- scheelite-type lutetium orthovanadate (space group I41/a): r²SCAN+D3(BJ)-ATM formation enthalpy -3.3 eV per atom
- CaZrSb (space group P4/nmm): GGA-PBEsol formation enthalpy -0.8 eV per atom
- AlGa2B2N5 (space group R3m): GGA-PBEsol formation enthalpy -0.7 eV per atom
- Ga2Pd2Sc (space group P-3m1): revTPSS formation enthalpy -0.7 eV per atom
- Hf3ZrSn2C2 (space group P3m1): SCAN (remark: doubtful: it includes the strain energy of another functional's geometry) formation enthalpy -0.9 eV per atom
- AuSrBaGe (space group R3m): HSE formation enthalpy -0.6 eV per atom
- Heusler TiCo2Mn (space group Fm-3m): DFT-LDA formation enthalpy -0.2 eV per atom
- Mo2WO8 (space group P-3m1): r²SCAN (remark: doubtful: it includes the strain energy of another functional's geometry) formation enthalpy -2.1 eV per atom
- Pb3BeN2O (space group P4/mmm): MACE-MPA-0 (machine-learned potential) formation enthalpy -0.1 eV per atom
- Ag2CsCl3 (space group Immm): WC formation enthalpy -1.1 eV per atom
- In2Mg2Sr (space group I4/mmm): AM05 formation enthalpy -0.2 eV per atom
- Ti3Al (trititanium aluminide) (space group P63/mmc): rSCAN (remark: doubtful: it includes the strain energy of another functional's geometry) formation enthalpy -0.3 eV per atom [expt.: formation enthalpy = -100 kJ/mol, or -0.26 eV/atom]
- VMgGe (space group P4/nmm): optPBE-vdW formation enthalpy -0.3 eV per atom
- V2CSn MAX phase (space group P63/mmc): RPA@r²SCAN formation enthalpy -0.4 eV per atom
- NaYSeTe (space group R3m): GGA-PBEsol formation enthalpy -1.5 eV per atom
- AlGaIn2SbAs2P (space group Cm): r²SCAN+D3(BJ) formation enthalpy -0.4 eV per atom